crystal & symmetry & case & observed & theory & remark & calculated band gap [eV] \\
\hline
LiMgF3 & R-3 & - & - & PBEsol & - & 7.55 \\
Rb2PtZn & P-3m1 & - & - & HSE06 & - & 0.00 \\
NaZnAs & Pnma & - & - & HSE06+D3 & - & 1.44 \\
Mg2OsH6 & Fm-3m & - & - & HSE06 & - & 4.70 \\
Sr2PdTiO6 & P63/mmc & - & - & r2SCAN & - & 2.06 \\
lithium cesium molybdate & Cm & - & CsLiMoO4 (F-43m): optical gap 4.2 eV (single crystal, optical absorption edge) & G0W0 with spin-orbit coupling & - & 7.45 \\
beta-indium(II) selenide & - & start: r²SCAN & band gap 1.34 eV (12 K, photoluminescence) & GW (G₀W₀@r2SCAN) & - & 1.47 \\
Pt3CdGa2 & P4/mmm & - & - & r2SCAN & - & 0.00 \\
Ca3PtAu4 & P-6 & - & - & r2SCAN & - & 0.00 \\
NaLuSe2 & R-3m & - & - & HSE06 & - & 2.71 \\
Li2TbTl & Fm-3m & - & - & HSE06 & 4f levels left out & 0.00 \\
TaHS2 & P63/mmc & - & - & HSE06 & - & 2.65 \\